Calculated properties

1. In4GaSb4As [Imm2]: SevenNet-0 (machine-learned potential) formation energy from the elements -0.13 eV/atom
2. Ge2SeTe [Cm]: vdW-DF-cx (remark: doubtful: it includes the strain energy of another functional's geometry) formation energy from the elements -0.22 eV/atom
3. V2NbBC2 [P3m1]: RPBE formation energy from the elements -0.46 eV/atom
4. PdSn4 [Ccce]: PBEsol (remark: doubtful: it includes the strain energy of another functional's geometry) formation energy from the elements -0.27 eV/atom; vs measured: formation enthalpy = -135 kJ/mol
5. GeSi5 [Imm2]: r²SCAN formation energy from the elements 0.01 eV/atom
6. MoWPt4NiSi5 [Pm]: r²SCAN formation energy from the elements -0.45 eV/atom
7. YScAl2O6 [R32]: RPBE formation energy from the elements -2.98 eV/atom
8. Hf3ZrSn4Te16, nanosheet: r²SCAN (remark: doubtful: it includes the strain energy of another functional's geometry) formation energy from the elements -0.50 eV/atom
9. Sc3InAlGaN6 [Cm]: BLYP (remark: doubtful: it includes the strain energy of another functional's geometry) formation energy from the elements -1.21 eV/atom
10. Cs2AgInCl6 double perovskite [Fm-3m]: PBE+D3(BJ) formation energy from the elements -1.54 eV/atom
11. InAl2AsSb2 [P3m1]: LDA (remark: doubtful: it includes the strain energy of another functional's geometry) formation energy from the elements -0.15 eV/atom
12. CdSiO3 [R32]: AM05 formation energy from the elements -1.82 eV/atom; vs measured: CdSiO3 (monoclinic, P21/c): formation enthalpy = -1189 kJ/mol, or -2.465 eV/atom (298 K)
13. PbZnS2 [Cm]: PET-OMAD-S (machine-learned potential) formation energy from the elements -0.48 eV/atom
14. Ba3SrZr4O12 [Im-3m]: SevenNet-0+D3(BJ) (machine-learned potential) formation energy from the elements -3.34 eV/atom
15. Na4SeO5 [P-1]: PBE formation energy from the elements -1.32 eV/atom
16. γ-Ge3N4 [Fd-3m]: WC (remark: doubtful: it includes the strain energy of another functional's geometry) formation energy from the elements -0.12 eV/atom; vs measured: Ge3N4 (phase not stated): formation enthalpy = -15.7 kcal/mol (298 K)